Simulation summary

We ran PET-OMat-S (machine-learned potential) on TaNiAl2 (I-4m2) and found that its elastic constant C44 is 39.61 GPa.
When AgCu₃O₂ (R-3m) is calculated with MACE-MPA-0 (machine-learned potential), the elastic constant C44 is 2.43 GPa, the Poisson's ratio (Hill average) is 0.465, the longitudinal speed of sound in a polycrystal is 3.534 km/s, the transverse speed of sound in a polycrystal is 0.903 km/s and the elastic Debye temperature is 125.7 K.
We ran PBE+D3(BJ) on BiSbSeTe2 (R3m) and found that its elastic constant C44 is 31.73 GPa and its Poisson's ratio (Hill average) is 0.240.
When In₂CTe (R3m) is calculated with GGA-PBE (remark: doubtful), the elastic constant C44 is 9.65 GPa, the Poisson's ratio (Hill average) is 0.308, the longitudinal speed of sound in a polycrystal is 3.455 km/s, the transverse speed of sound in a polycrystal is 1.818 km/s and the elastic Debye temperature is 205.2 K.
When PtPdSi (P-62m) is calculated with PET-OMAD-S (machine-learned potential), the elastic constant C44 is 81.03 GPa.
We ran MEAM (force field) on CoNi₂ (P-3m1) and found that its elastic constant C44 is 81.24 GPa, its Poisson's ratio (Hill average) is 0.307, its longitudinal speed of sound in a polycrystal is 6.118 km/s, its transverse speed of sound in a polycrystal is 3.228 km/s and its elastic Debye temperature is 483.5 K.
We ran SevenNet-0 (machine-learned potential) on H₄Pb₂CuO₄BrCl (P4mm) and found that its elastic constant C44 is 2.77 GPa, its highest zone-centre vibration of the computed cell is 3415 cm⁻¹, its energy of mixing from H4Pb2CuO4Cl2 and H4Pb2CuO4Br2 in the P4mm structure is 5.067 meV/atom and its Poisson's ratio (Hill average) is 0.360.
We ran SevenNet-l3i5 (machine-learned potential) on Zr₂GeSiO₈ (I-4) and found that its elastic constant C44 is 66.01 GPa, its Poisson's ratio (Hill average) is 0.332, its longitudinal speed of sound in a polycrystal is 7.730 km/s, its transverse speed of sound in a polycrystal is 3.878 km/s and its elastic Debye temperature is 591.4 K.
When chalcopyrite BeSiAs₂ (I-42d) is calculated with PET-OMat-S (machine-learned potential), the elastic constant C44 is 67.67 GPa, the Poisson's ratio (Hill average) is 0.209, the longitudinal speed of sound in a polycrystal is 6.116 km/s, the transverse speed of sound in a polycrystal is 3.709 km/s and the elastic Debye temperature is 454.4 K.
When In₄Ga₂As₅Sb (P3m1) is calculated with GGA-PBE (remark: doubtful), the elastic constant C44 is 23.74 GPa, the Poisson's ratio (Hill average) is 0.312 and the Vickers hardness (empirical estimate) is 3.184 GPa.
We ran MACE-MPA-0 (machine-learned potential) on BiSi2NbO8 (I-4m2) and found that its elastic constant C44 is 56.57 GPa.
In the lab, CuInTe2 (I-42d) shows a Poisson's ratio of 0.313, a longitudinal speed of sound of 3.52 km/s (at room temperature, by ultrasonic pulse-echo, on a polycrystal), a transverse speed of sound of 1.853 km/s (polycrystal, 295 K, ultrasonic pulse-echo) and a Debye temperature of 191 K (chalcopyrite, calorimetric, 0 K value, low-temperature specific heat). We ran CHGNet 0.3.0 (machine-learned potential) on chalcopyrite copper indium telluride and found that its elastic constant C44 is 2.84 GPa, its Poisson's ratio (Hill average) is 0.480, its longitudinal speed of sound in a polycrystal is 2.743 km/s, its transverse speed of sound in a polycrystal is 0.538 km/s and its elastic Debye temperature is 58.14 K.
When Mg₂ZnCd₃SSe₅ (P3m1) is calculated with PET-OMAD-S (machine-learned potential), the elastic constant C44 is 11.94 GPa, the highest zone-centre vibration of the computed cell is 306.8 cm⁻¹ and the energy of mixing from Mg2Zn4SSe5 and Mg2Cd4SSe5 in the P3m1 structure is 18.36 meV/atom.
We ran SevenNet-l3i5 (machine-learned potential) on MnZnOTe (P3m1) and found that its elastic constant C44 is 12.74 GPa.
When Cs₂CdCl₂F₂ (I4/mmm) is calculated with GGA-PBE, the elastic constant C44 is 5.77 GPa, the Poisson's ratio (Hill average) is 0.333, the longitudinal speed of sound in a polycrystal is 2.853 km/s, the transverse speed of sound in a polycrystal is 1.427 km/s, the elastic Debye temperature is 152.4 K and the highest zone-centre vibration of the computed cell is 342.9 cm⁻¹.
When ScGe2NbO8 (I-4m2) is calculated with MACE-MPA-0+D3(BJ) (machine-learned potential), the elastic constant C44 is 64.72 GPa, the highest zone-centre vibration of the computed cell is 880.4 cm⁻¹, the Poisson's ratio (Hill average) is 0.340, the longitudinal speed of sound in a polycrystal is 7.745 km/s, the transverse speed of sound in a polycrystal is 3.817 km/s and the elastic Debye temperature is 565.4 K.
When InGaS₃ (R32) is calculated with PET-MAD-S 1.6 (machine-learned potential), the elastic constant C44 is 18.48 GPa.
When NaGdSSe (R3m) is calculated with SevenNet-0 (machine-learned potential), the elastic constant C44 is 16.93 GPa.
When InAl₂GaO₆ (R3) is calculated with SevenNet-l3i5 (machine-learned potential), the elastic constant C44 is 87.30 GPa, the highest zone-centre vibration of the computed cell is 681.1 cm⁻¹, the energy of mixing from InGa3O6 and InAl3O6 in the R3 structure is 1.565 meV/atom, the Poisson's ratio (Hill average) is 0.282, the longitudinal speed of sound in a polycrystal is 7.645 km/s and the transverse speed of sound in a polycrystal is 4.214 km/s.
When Zn5S2Se2Te (R3m) is calculated with Stillinger-Weber (force field), the elastic constant C44 is 27.40 GPa.
We ran MACE-MPA-0 (machine-learned potential) on LuAl₃ (P6₃/mmc) and found that its elastic constant C44 is 52.44 GPa, its Poisson's ratio (Hill average) is 0.318, its longitudinal speed of sound in a polycrystal is 4.531 km/s, its transverse speed of sound in a polycrystal is 2.341 km/s and its elastic Debye temperature is 294.0 K.
Experiment gives CoTi (Pm-3m) a C44 of 68 GPa (rectangular parallelepiped resonance) and a Debye temperature of 400 K (from elastic constants, quoted from Siethoff). We ran GGA-PBEsol on CoTi (Pm-3m) and found that its elastic constant C44 is 65.63 GPa, its largest spin moment on one atom is 0.641 μB, its Poisson's ratio (Hill average) is 0.366, its longitudinal speed of sound in a polycrystal is 5.958 km/s, its transverse speed of sound in a polycrystal is 2.736 km/s and its elastic Debye temperature is 394.1 K.
We ran GGA-PBEsol on Al₂AsSb (P3m1) and found that its elastic constant C44 is 25.73 GPa.
When Sn₄SiGe₅ (R3m) is calculated with GFN1-xTB (tight binding), the elastic constant C44 is 18.18 GPa, the Poisson's ratio (Hill average) is 0.353 and the Vickers hardness (empirical estimate) is 2.901 GPa.
When HfMoFe₂Sb₂ (R3m) is calculated with PET-OMat-S (machine-learned potential), the elastic constant C44 is 78.38 GPa, the Poisson's ratio (Hill average) is 0.285, the longitudinal speed of sound in a polycrystal is 4.883 km/s, the transverse speed of sound in a polycrystal is 2.679 km/s and the elastic Debye temperature is 340.5 K.
When Hf₃TiC₄ (P4/mmm) is calculated with PET-MAD-S 1.6 (machine-learned potential), the elastic constant C44 is 161.4 GPa.
When MnFeNi₂ (I-4m2) is calculated with MEAM (force field), the elastic constant C44 is 79.02 GPa, the Poisson's ratio (Hill average) is 0.338, the longitudinal speed of sound in a polycrystal is 5.517 km/s, the transverse speed of sound in a polycrystal is 2.732 km/s and the elastic Debye temperature is 403.3 K.
When Cd₂HgS₃ (P3m1) is calculated with r²SCAN, the elastic constant C44 is 13.99 GPa, the Poisson's ratio (Hill average) is 0.376, the longitudinal speed of sound in a polycrystal is 3.803 km/s, the transverse speed of sound in a polycrystal is 1.696 km/s and the elastic Debye temperature is 193.2 K.
When Hg₂Zn₂S₃Se (P3m1) is calculated with PET-MAD-S 1.6 (machine-learned potential), the elastic constant C44 is 17.30 GPa, the Poisson's ratio (Hill average) is 0.351, the longitudinal speed of sound in a polycrystal is 3.728 km/s, the transverse speed of sound in a polycrystal is 1.788 km/s and the elastic Debye temperature is 208.8 K.
We ran MACE-MPA-0+D3(BJ) (machine-learned potential) on PbCdTe₂ (R3m) (remark: doubtful: it relaxed to a cell whose proportions differ from the given one's by over 8%) and found that its elastic constant C44 is 2.49 GPa and its Poisson's ratio (Hill average) is 0.378.
We ran MACE-MPA-0 (machine-learned potential) on Al₂NP (P3m1) and found that its elastic constant C44 is 53.89 GPa, its Poisson's ratio (Hill average) is 0.300, its Vickers hardness (empirical estimate) is 8.209 GPa, its longitudinal speed of sound in a polycrystal is 8.394 km/s, its transverse speed of sound in a polycrystal is 4.485 km/s and its elastic Debye temperature is 602.1 K.
When LuGe₂NbO₈ (I-4m2) is calculated with r²SCAN, the elastic constant C44 is 84.59 GPa, the highest zone-centre vibration of the computed cell is 908.1 cm⁻¹, the Poisson's ratio (Hill average) is 0.312, the longitudinal speed of sound in a polycrystal is 7.117 km/s, the transverse speed of sound in a polycrystal is 3.723 km/s and the elastic Debye temperature is 546.4 K.